Simulation summary

We ran HSEsol on TaLaN₂O (Fmmm) (relaxed from C2/m) (remark: doubtful: it includes the strain energy of another functional's geometry) and found that its energy relative to the Fmmm structure is 0.030 meV/atom.
We ran HSE06+D3(BJ) on C₁₂H₁₂Br₂Cl₂CuN₂ (P-1) and found that its volume is 12.0 Å³ per atom. Experiment gives it a volume of 12.40 Å³/atom (111 K, diffraction).
When FeRhPd2 (P4/mmm) (on the lattice of FeRhNi2) is calculated with PBEsol, the bulk modulus is 473 GPa.
We ran SCAN on intermetallic AgAl (Cmmm) (remark: doubtful) and found that its density of states within about 0.2 eV of the Fermi level is 0.317 states/eV per atom.